Computed values

cubic NbO in Pm-3m, no. 221 by PBEsol → cell volume per atom 12.3 A^3/atom [experiment: volume = 12.44 Å³/atom (diffraction)]
rhombohedral Ba2PtGa(11-20) surface in R3m, no. 160, 6.7 Å film by r2SCAN → DOS within ~0.2 eV of E_F 1.069 states/eV per atom
tetragonal SrCaSb(100) surface in I4/mmm, no. 139, 12.1 Å film by r2SCAN → surface formation energy 0.74 J/m^2
tetragonal Ti2Ge(001) surface in I4/mmm, no. 139, 21.4 Å film by LDA → WF 3.92 eV
Cu2ZnO3 in Pmmn, (100) surface, 7.8 Å film by r²SCAN+rVV10 → electron affinity (EA) 4.57 eV
orthorhombic MgPd6Ag5 in Cmmm, no. 65 by PBEsol (remark: without LO-TO splitting) → highest phonon wavenumber at q = 0 (without LO–TO splitting) 253 cm-1
tetragonal Sc5NiAg4 in P4/mmm, no. 123 by PET-OMat-S (machine-learned potential) → cell volume per atom 19.4 A^3/atom
orthorhombic Pb5S2Se3(001) surface in Immm, no. 71, 10.6 Å film by HSE06 → ⟨d_NN⟩ 2.897 Å, separation of the film's two opposite outermost atomic planes 8.484 Å, smallest interatomic separation 2.826 Å
wolframite-type NiMoO4 by PBEsol (remark: not the ground state) → highest spin moment of any atom 1.476 Bohr magnetons [experiment: NiMoO4 (C2/m): ordered moment = 1.62 μB (for Ni, 1.5 K, neutron powder diffraction)]
La3Ga3Ge in Imm2, (010) surface, 8.8 Å film by HSE06 → theoretical band-gap energy 0.00 eV
Ni7Cu2 in P-62m by PBEsol+DMFT → theoretical band-gap energy 0.00 eV
monoclinic Ga2Al3N5(010) surface in C2/m, no. 12, 8.2 Å film by HSE06 → theoretical minimum direct band gap 3.453 eV [experiment: Al0.6Ga0.4N (alloy, wurtzite, P63mc): band gap = 4.72 eV (film, 295 K, optical transmission)]
IrPtSn4 in P4/mmm, (101) surface, 14.8 Å film by r2SCAN → WF 4.38 eV
MnP-type NiGe by rev-vdW-DF2 (remark: doubtful: it includes the strain energy of another functional's geometry) → formation enthalpy -0.32 eV atom⁻¹
tetragonal Ba2SrMg(110) surface in P4mm, no. 99, 12.0 Å film by BEEF-vdW → WF 2.67 eV
Na2Pb2S3 in C2/m by DD-r²SCANH+SOC → theoretical band-gap energy 1.98 eV
tetragonal CsZn4P3 in P4/mmm, no. 123, bismuth-on-zinc substitution, 1 in 16 by r2SCAN → unit-cell edge length a 4.185 Å, lattice parameter c 10.25 Å, average bond length at the dopant site (4 nearest neighbors) 2.731 Å, volumetric strain based on volume per atom 4.646 %
FeCo5, film, in (010) orientation,, about 10 Å thick by PBEsol+DMFT → largest screened d-shell local moment in the paramagnetic phase 1.763 Bohr magnetons, largest instantaneous d-shell magnetic moment 2.355 Bohr magnetons
triclinic InGaB2As3Sb in P1, no. 1 by OFR2 → reflectance (589 nm) 40.71 %, real part of the complex refractive index at 589 nm 4.337, optical extinction coefficient at a wavelength of 589 nm 0.881, real part of the complex refractive index at 193 nm 1.161, optical extinction coefficient at a wavelength of 193 nm 2.640
tetragonal Pd5InGe in P4/mmm, no. 123, gold-on-palladium substitution (12-fold site), 1 in 20 by r2SCAN → unit-cell edge length a 4.030 Å, lattice parameter c 6.984 Å, average bond length at the dopant site (12 nearest neighbors) 2.863 Å, volumetric strain based on volume per atom 0.589 %
orthorhombic Hf2ZrTaSi2 in Fmm2, no. 42 by r²SCAN+SOC (remark: doubtful: it includes the strain energy of another functional's geometry) → formation enthalpy -0.75 eV atom⁻¹
tetragonal ScMo2In4 in I4/mmm, no. 139 by HSE06 → cell volume per atom 19.9 A^3/atom
KNa2P in Fm-3m, (110) surface, 5.1 Å film by SCAN+rVV10 → theoretical minimum direct band gap 0.350 eV
tetragonal YLuCl2F4 in I4/mmm, no. 139 by PBEsol → electron band mass 1.00 m0
orthorhombic In5GaAs4Sb2 in Pmm2, no. 25, aluminum-on-indium substitution (site 1 of 5), 1 in 10 by r²SCAN+rVV10 → energy of substitution -0.36 eV
rhombohedral KClF2 in R-3m, no. 166, bromine-on-chlorine substitution, 1 in 8 by DD-r²SCANH → theoretical largest gap near E_F 8.133 eV, theoretical energy separation between the highest filled and lowest empty states 8.133 eV
rhombohedral V2CS2 in R-3m, no. 166, arsenic-on-sulfur substitution, 1 in 14 by HSE06+D3(BJ) → DOS within ~0.4 eV of E_F 0.245 states/eV per atom
monoclinic Sc2Mo2C3(001) surface in C2/m, no. 12, 5.2 Å film by LDA → WF 4.16 eV
tetragonal Ti4Nb4Rh in I4/mmm, no. 139 by rev-vdW-DF2 → DOS within ~0.2 eV of E_F 1.527 states/eV per atom
tetragonal HoAu2(001) surface in I4/mmm, no. 139, 9.0 Å film by HSE06 → WF 4.68 eV
rhombohedral Zr2C(11-20) surface in R-3m, no. 166, 8.3 Å film by HSE06 → WF 3.00 eV
2H-Ag, lead on a lattice site, 1 in 36 by PBEsol (remark: doubtful) → energy of substitution 0.05 eV